* AgScSe2 (space group P-3m1, trigonal): DFT-r2SCAN band-gap shift per unit pressure -49.1 meV/GPa, computed change in band gap per unit volumetric strain 3.37 eV, computed slope of the minimum direct gap vs. ln(V/V0) 3.20 eV, incompressibility K 68.6 GPa
* barium metavanadate (space group P21/c, monoclinic): DFT-r2SCAN band-gap shift per unit pressure 21.6 meV/GPa, computed change in band gap per unit volumetric strain -1.37 eV, computed slope of the minimum direct gap vs. ln(V/V0) -1.37 eV, incompressibility K 63.3 GPa; vs experiment: BaV2O6 (C222): bulk modulus = 50 GPa (powder X-ray diffraction in a diamond anvil cell below 4 GPa)